HfW2NbC4 [Pmm2] was studied in SCAN, where its V/N equals 11.2 Å³/atom. B20 CoSi [P213] was studied in PET-MAD-S 1.6 (machine-learned potential), where its V/N equals 10.5 Å³/atom. monoclinic Bi5 Sb3 Te12 [Pm, #6] was studied in GFN1-xTB (tight binding) (remark: doubtful: it relaxed to a cell whose proportions differ from the given one's by over 8%), where its V/N equals 28.0 Å³/atom. Within DFT (PBEsol), tetragonal Nb1 O4 Sc1 [I4₁/a, #88] (at 5 GPa) is found to have a V/N of 10.4 Å³/atom. orthorhombic S4 Sn1 V1 [Cmmm, #65] was studied in DFT (PBEsol), where its V/N equals 20.2 Å³/atom. Within DFT (PBE), orthorhombic Al1 Ti1 [Cmcm, #63] is found to have a V/N of 16.5 Å³/atom. Within rigid-ion Morse (force field), MgZn2O3 [P3m1] (+1.5% biaxial strain in the (0001) plane) is found to have a V/N of 11.8 Å³/atom. Within MACE-MPA-0 (machine-learned potential), HfGeO4 [R-3m] is found to have a V/N of 10.1 Å³/atom. As measured, HfGeO4 (I41/a) has a volume of 10.34 Å³/atom (diffraction). zinc-blende Si₀.₅Ge₀.₅ was studied in CHGNet 0.3.0 (machine-learned potential), where its V/N equals 22.1 Å³/atom. Within DFT (PBEsol), hexagonal In1 O3 Sc1 [P6₃/mmc, #194] (at 3 GPa) is found to have a V/N of 12.6 Å³/atom. tetragonal Br1 F1 In2 [P4/mmm, #123] was studied in DFT (PBEsol), where its V/N equals 28.9 Å³/atom. Within SevenNet-l3i5+D3(BJ) (machine-learned potential), NaLaTi2O6 [I-42m] (+2.4% biaxial strain in the (100) plane) is found to have a V/N of 11.9 Å³/atom.